DFT results

Task: estimate the r2SCAN+D3(BJ) result for oxammite (C2H10N2O5) ((100)-plane biaxial strain: +0.8%).
Answer: total energy per atom referenced to zero strain 0.171 meV atom⁻¹ and ⟨σ_∥⟩ (tension positive) 0.440 GPa

Task: estimate the MACE-MPA-0 (machine-learned potential) result for HfO6PbSn2 in R3 (remark: doubtful: it includes the strain energy of another functional's geometry).
Answer: E_f -1.93 eV atom⁻¹

Q: What does PET-OMat-S (machine-learned potential) give for orthorhombic AgCNS in Pnnm (+3% biaxial strain in the (001) plane)?
A: The total energy per atom referenced to zero strain is 2.894 meV atom⁻¹ and the ⟨σ_∥⟩ (tension positive) is 0.783 GPa.

Task: estimate the r2SCAN result for RuNiAl in P3m1 (remark: doubtful).
Answer: bulk modulus B_0 190 GPa

Task: estimate the r2SCAN result for K7O4Rb in Imm2.
Answer: D_calc 2.230 g cm⁻³, average nearest-neighbor distance 2.657 Å, a-axis length 8.470 Å, b lattice parameter 8.534 Å, c-axis length 8.720 Å and ⟨d⟩ from the Rb site to its 3 NNs 2.771 Å

Task: estimate the PET-MAD-S 1.6 (machine-learned potential) result for AgCdMgSc3 in I4/mmm ((110)-plane biaxial strain: -2%).
Answer: average volume per atom 21.1 Å3/atom

Task: estimate the r2SCAN result for SiSn3Sr4 in Pmm2 (ε_[001] = -3%, uniaxial).
Answer: a-axis length 4.461 Å, b lattice parameter 5.064 Å, c-axis length 11.54 Å, D_calc 4.680 g cm⁻³, average nearest-neighbor distance 3.085 Å and minimum distance from Si to its nearest neighbors 2.776 Å

Q: What does PBEsol give for TiZr5N5 in C2/m?
A: The average volume per atom is 12.4 Å3/atom.

Task: estimate the TASK result for BaLaBS4 in C2/m.
Answer: calculated minimum direct band gap 3.052 eV

Q: What does r2SCAN+rVV10 give for La4SnPbO10 in P2/m (+1.5% uniaxial strain along [010])?
A: The conduction-band effective mass is 0.45 m_0.

Task: estimate the MS0 result for Fe3Pb2 in R-3m.
Answer: electronic DOS in a window of about ±0.2 eV centered on the Fermi energy 0.430 states/eV per atom, DOS spin polarization near E_F 18.15 % and highest spin moment of any atom 2.466 μB

Q: What does r2SCAN give for CdF6Mo in P6_3/mmc (same cell size and shape as HgMoF6) (remark: doubtful: the gap is so narrow that the bands may be crossed or inverted)?
A: The calculated minimum direct band gap is 0.098 eV.

Q: What does PBEsol give for AsCMo3 in Cmcm?
A: The E_f is -0.15 eV atom⁻¹.

Task: estimate the r2SCAN+D4 result for C9H8BrNO2 in P-1 (external pressure of 8 GPa) (remark: doubtful).
Answer: conduction-band effective mass 2.90 m_0

Q: What does MACE-MPA-0 (machine-learned potential) give for Cd2Hg2SeTe3 in P3m1?
A: The bulk modulus B_0 is 34 GPa.

Task: estimate the PBEsol result for AlCV2 MAX phase in P6_3/mmc ((10-10)-plane biaxial strain: +1.5%).
Answer: average volume per atom 12.0 Å3/atom

Q: What does HSE06 give for Cd2GaLiS4 in I-4 ((001)-plane biaxial strain: +3%)?
A: The a-axis length is 5.813 Å, the c-axis length is 10.90 Å, the D_calc is 3.874 g cm⁻³, the average nearest-neighbor distance is 2.386 Å, the minimum distance from S to its nearest neighbors is 2.302 Å and the maximum first-shell bond length around sulfur is 2.590 Å.

Task: estimate the r2SCAN result for Fe7HfZr in Cm (remark: doubtful: it includes the strain energy of another functional's geometry).
Answer: E_f -0.11 eV atom⁻¹

Q: What does HSE06 give for Cu7Nb in Fm-3m (same cell size and shape as CrCu7)?
A: The calculated band-gap energy is 0.00 eV.

Task: estimate the PBEsol result for FeInRh2 in P4/mmm.
Answer: magnetization M 1.05 μ_B/atom

Task: estimate the HSE06 result for Cd2Hg3Te5 in R-3m (remark: doubtful).
Answer: electronic DOS in a window of about ±0.2 eV centered on the Fermi energy 0.390 states/eV per atom

Experiment gives C4H6N2S2Sn (Pmmn) a volume of 13.92 Å³/atom (174 K, diffraction).
Q: What does rVV10 give for C4H6N2S2Sn in Pmmn?
A: The average volume per atom is 13.7 Å3/atom.

Task: estimate the optB88-vdW result for BaO6Sc2Sn in P4/mmm (same cell size and shape as BaAl2SnO6).
Answer: electronic DOS in a window of about ±0.2 eV centered on the Fermi energy 0.404 states/eV per atom

Q: What does PBEsol give for full-Heusler Co2HfSn (remark: doubtful)?
A: The electronic DOS in a window of about ±0.2 eV centered on the Fermi energy is 0.476 states/eV per atom and the DOS spin polarization near E_F is -6.29 %.